DFT results

1. bcc K, uniaxially strained by -2% along [110]: PBE+D4 cell volume per atom 71 Å³/atom [lab value: unstrained K (Im-3m): volume = 75.62 Å³/atom (diffraction)]
2. InAlN2 in P3m1, -0.8% biaxial strain in the (0001) plane: PBEsol on HSE06 bands + spin-orbit coupling orientation-averaged electron mobility at room temperature 875.8 cm² V⁻¹ s⁻¹, 300 K electron mobility averaged within the strain plane 818.2 cm² V⁻¹ s⁻¹, out-of-plane electron mobility at room temperature under in-plane strain 990.9 cm² V⁻¹ s⁻¹, isotropically averaged hole mobility (T = 300 K) 33.97 cm² V⁻¹ s⁻¹, average μh in the strain plane at room temperature 43.67 cm² V⁻¹ s⁻¹, mobility of holes along the normal to the strained plane at room temperature 14.56 cm² V⁻¹ s⁻¹